DFT results

Calculations on MoSSe (space group No. 164) with PET-OMAD-S+D3(BJ) (machine-learned potential) yield a volume per atom of 17.4 Å³ per atom.
Calculations on HfSiO4 (space group P63mc) with AM05 (remark: doubtful: it includes the strain energy of another functional's geometry) yield a formation energy per atom of -2.97 eV/atom. In experiments on HfSiO4 (hafnon (zircon structure), I41/amd), the formation enthalpy is -3.5422 eV/atom (298 K, drop solution calorimetry).
With EAM (force field), we obtain for W (space group P63/mmc) (remark: doubtful: it relaxed to a cell whose proportions differ from the given one's by over 8%) a volume per atom of 17.5 Å³ per atom. As measured, W (Im-3m) has a volume of 15.85 Å³/atom (diffraction).
With DFT-LDA, we obtain for CaCu₂Si₂ (space group No. 139) (under 8 GPa) a mean density of states in a window of roughly ±0.2 eV centred on E_F of 0.288 states/eV per atom.